DFT results

## GaS, 2D slab
MACE-MPA-0 (machine-learned potential) results
remark: without LO-TO splitting
highest zone-center phonon: 323 cm-1

## V2CN in P4/mmm, -0.8% biaxial strain in the (110) plane
GFN1-xTB (tight binding) results
remark: without LO-TO splitting
highest zone-center phonon: 513 cm-1

## Pb4SiIBr3 in #215
PET-OMat-S (machine-learned potential) results
remark: without LO-TO splitting
highest zone-center phonon: 167 cm-1

## NaNO2 in Imm2, +0.8% uniaxial strain along [010]
PBEsol results
remark: without LO-TO splitting
highest zone-center phonon: 1336 cm-1
observed: unstrained NaNO2 (Imm2): highest zone-centre phonon 1327 cm⁻¹ (powder, Raman)